DFT results

r2SCAN predicts that SrWF6 (Fm-3m) (remark: without LO-TO splitting) has an ω$_{max}$(Γ) of 650 cm-1. LDA predicts that CdZrSi$_{2}$O$_{7}$ (C2, No. 5) (-1.5% uniaxial strain along [100]) has a m$_{e}$* of 0.55 m₀. r2SCAN gives Zr$_{4}$Ag (C2/m, No. 12) a formation enthalpy of 0.0 eV/atom. LDA gives Ni$_{2}$Pd$_{2}$Sn$_{3}$ (Amm2, No. 38) a mean density of states in a window of roughly ±0.2 eV centred on E$_{F}$ of 0.477 states/eV per atom. PBEsol+D3(BJ) predicts that C25H23NS (C2) (remark: doubtful: it includes the strain energy of another functional's geometry) has a formation enthalpy of 0.0 eV/atom. r2SCAN+rVV10 predicts that AlSbSe (Cm) (on the lattice of InSbSe) has an average nearest-neighbor distance of 2.571 angstrom and a mean distance d$_{avg}$ of the 4 nearest atoms from the Al site of 2.566 angstrom. rSCAN gives SnSi$_{4}$C (Imm2, No. 44) (-1.2% biaxial strain in the (001) plane) a mean density of states in a window of roughly ±0.2 eV centred on E$_{F}$ of 0.157 states/eV per atom. OFR2 predicts that BaFeSbO6 (P312) (spins alternating (0001) planes) has a largest on-site spin moment of 2.284 μB. EAM (force field) predicts that Co$_{4}$Pt$_{3}$ (I4/mmm, No. 139) (remark: doubtful: the cell is unstable against strain in DFT) has a G$_{VRH}$ of 61.70 GPa, an isotropic Young's modulus in the Voigt–Reuss–Hill (VRH) scheme of 168.4 GPa, an elastic modulus C$_{11}$ of 325.8 GPa, an elastic modulus C$_{12}$ of 163.5 GPa, an elastic modulus C$_{13}$ of 189.5 GPa and an elastic modulus C$_{33}$ of 202.5 GPa. LDA gives AuInO$_{2}$ (R$\bar{3}$m, No. 166) a mean density of states in a window of roughly ±0.4 eV centred on E$_{F}$ of 0.185 states/eV per atom. MGGAC gives Hf$_{4}$NbFe$_{5}$ (P4/mmm, No. 123) (spins ferromagnetic) a net magnetization of 0.1 μ_B/atom. PBEsol predicts that GeSi4C5 (Cm) (remark: doubtful) has a m$_{e}$* of 0.29 m₀. r2SCAN+D3(BJ) gives C8H5ClN4 (P-1) (-0.5% biaxial strain in the (001) plane) a m$_{e}$* of 1.89 m₀. r2SCAN+D3(BJ) gives C$_{10}$H$_{6}$O$_{6}$ (C2/c, No. 15) (at 6 GPa) a m$_{e}$* of 1.90 m₀. PBEsol+DMFT predicts that Mn$_{2}$CoAl$_{3}$ (P4/mmm, No. 123) (-1.5% biaxial strain in the (001) plane) has a calculated band-gap energy of 0.0 eV. PBEsol predicts that BaZnSb$_{2}$ (P4/nmm, No. 129) (+2.4% biaxial strain in the (001) plane) has a calculated band-gap energy of 0.0 eV. HSE06 gives CsKTl2Se4 (I4) a mean atomic volume of 33 Å³/atom. PBEsol predicts that chalcostibite copper antimony disulphide (-3.6% uniaxial strain along [010]) has a harmonic average of the effective mass of holes over crystal directions of 0.710 m₀, a strain-induced change in total energy of 7.347 meV atom⁻¹ and a uniaxial stress (+ tensile, − compressive) of -3.246 GPa. LDA predicts that Ge$_{2}$SnTe$_{4}$ (C2/m, No. 12) has a formation enthalpy of -0.1 eV/atom. HSE03 gives KCu$_{4}$S$_{3}$ (P4/mmm, No. 123) (-1% biaxial strain in the (001) plane) a calculated band-gap energy of 0.0 eV. Experiment gives unstrained KCu4S3 (P4/mmm) a band gap of 0 eV (metallic, no gap). r2SCAN predicts that VGaO$_{3}$ (P6$_{3}$/mmc, No. 194) (remark: doubtful: the run may have ended in a false, metastable or unconverged electronic or spin state) has a calculated band-gap energy of 0.0 eV. HISS gives LaNiO6Cl (P312) (remark: not the ground state) an elastic modulus C$_{44}$ of 64.77 GPa, a largest on-site spin moment of 1.738 μB, a ν (Hill average) of 0.325, a longitudinal sound velocity v$_{l}$ (polycrystalline) of 6.833 km s⁻¹, a polycrystalline shear wave velocity of 3.481 km s⁻¹ and a Debye temperature derived from elastic moduli of 512.7 K. rVV10 gives MoTi$_{2}$SnS$_{8}$ (P3m1, No. 156) a calculated band-gap energy of 0.0 eV. r2SCAN predicts that Mg$_{2}$Ge$_{2}$P$_{3}$As (C2, No. 5) (P1 order with 67% unlike pairs) has a mean atomic volume of 23 Å³/atom.